wurtzite zinc monoxide, +1.6% biaxial strain in the (0001) plane by Tersoff (force field) => V/N 12 Å^3/atom [experiment: unstrained ZnO (P63mc): volume 11.90 Å³/atom (298 K, diffraction)]
LiPb$_2$Sn [Fm$\bar{3}$m] by PET-OMat-S (machine-learned potential) => elastic constant C$_{11}$ 37.83 GPa, elastic constant C$_{12}$ 41.96 GPa, elastic constant C$_{44}$ 8.28 GPa
beta-brass (CuZn) [Pm$\bar{3}$m] by MACE-MPA-0 (machine-learned potential) => V/N 13 Å^3/atom [experiment: volume 12.77 Å³/atom (diffraction)]
wurtzite boron nitride by PBE+D2 => average electron effective mass 0.42 m0
B2 LuAu [Pm-3m] by GGA-PBEsol => compression modulus 109 GPa
alpha-molybdenum diboride [P6/mmm] by PET-MAD-S 1.6 (machine-learned potential) => elastic constant C$_{44}$ 144.3 GPa, Poisson's ratio (Hill) 0.233, speed of sound (longitudinal, polycrystalline) 7.415 km s⁻¹, polycrystalline shear wave velocity 4.377 km s⁻¹, θ$_D$ from the mean sound velocity 700.4 K [experiment: MoB2 (phase not stated): Debye temperature 534 K (calorimetric, low-temperature heat capacity)]
BGaP$_2$ [P$\bar{4}$m2], +2% biaxial strain in the (001) plane by HSE06@PBE => calculated smallest valence-to-conduction band gap at the same k-point 1.410 eV
metallic silver [Fm$\bar{3}$m] by PBE+D3(BJ) => V/N 17 Å^3/atom [experiment: volume 16.87 Å³/atom (diffraction)]